Simulation summary

| crystal | symmetry | case | functional | result | lab value |
|---|---|---|---|---|---|
| ordered Hf0.125Ti0.875Si | Fmmm, #69 | - | r2SCAN | a 7.366 Å; lattice parameter b 8.522 Å; c-axis length 15.14 Å; crystallographic density D_x 5.160 g cm⁻³; ⟨d_NN⟩ 2.623 Å; distance from titanium to the closest atom in its first coordination shell 2.591 Å | - |
| Cs3TaO8 | I-42m | -1.5% biaxial strain in the (110) plane | r2SCAN | a 7.444 Å; c-axis length 8.165 Å; crystallographic density D_x 5.197 g cm⁻³; ⟨d_NN⟩ 1.910 Å; distance from tantalum to the closest atom in its first coordination shell 2.008 Å; maximum first-shell Ta–neighbour separation r_max 2.067 Å | unstrained Cs3TaO8 (I-42m): a = 7.394 Å (powder X-ray diffraction) |
| NbTaO5 | P2/m, #10 | -0.5% isotropic strain within the (010) plane | PBEsol | a 6.163 Å; lattice parameter b 3.789 Å; c-axis length 7.294 Å; crystallographic density D_x 6.899 g cm⁻³; ⟨d_NN⟩ 1.950 Å; distance from tantalum to the closest atom in its first coordination shell 1.921 Å | - |
| L12 TiPt3 | Pm-3m | - | PBEsol | a 3.898 Å; crystallographic density D_x 17.75 g cm⁻³; ⟨d_NN⟩ 2.756 Å | a = 3.898 Å (L1_2, 298 K) |
| MoNbN2 | P-3m1, #164 | - | PBEsol | a 2.864 Å; c-axis length 5.710 Å; crystallographic density D_x 8.881 g cm⁻³; ⟨d_NN⟩ 2.176 Å; distance from molybdenum to the closest atom in its first coordination shell 2.167 Å; maximum first-shell Mo–neighbour separation r_max 2.167 Å | - |
| Ta2O5 | Cmmm, #65 | uniaxial [010] strain of -1.5% | PBEsol | a 3.878 Å; lattice parameter b 12.82 Å; c-axis length 3.866 Å; crystallographic density D_x 7.635 g cm⁻³; ⟨d_NN⟩ 1.933 Å; distance from tantalum to the closest atom in its first coordination shell 1.891 Å | unstrained Ta2O5 (α, tetragonal): density = 8.37 g/cm³ |
| Sn4PbNb6Gd | R-3m, #166 | - | PBE+U | a 5.850 Å; c-axis length 52.19 Å | - |
| Al2NP | P3m1, #156 | 5 GPa | LDA | a 3.388 Å; c-axis length 5.676 Å; crystallographic density D_x 2.913 g cm⁻³; ⟨d_NN⟩ 1.992 Å; distance from phosphorus to the closest atom in its first coordination shell 2.211 Å; maximum first-shell P–neighbour separation r_max 2.313 Å | - |
| TaSiC2 | P6_3mc, #186 | - | PBEsol | a 3.191 Å; c-axis length 11.05 Å; crystallographic density D_x 7.944 g cm⁻³; ⟨d_NN⟩ 1.957 Å; distance from tantalum to the closest atom in its first coordination shell 2.042 Å; maximum first-shell Ta–neighbour separation r_max 2.151 Å | - |
| MnNi2SeO6 | R3 | - | PBE+U | a 5.132 Å; c-axis length 13.80 Å | - |
| Os2Zr | P6_3/mmc, #194 | 4.5 GPa | PBE | a 5.197 Å; c-axis length 8.552 Å; crystallographic density D_x 15.66 g cm⁻³; ⟨d_NN⟩ 2.706 Å | Os2Zr (C14, P63/mmc) at ambient pressure: a = 5.219, c = 8.538 Å |
| InLi2Sb | P4/mmm, #123 | +0.8% isotropic strain within the (001) plane | PBEsol | a 3.390 Å | - |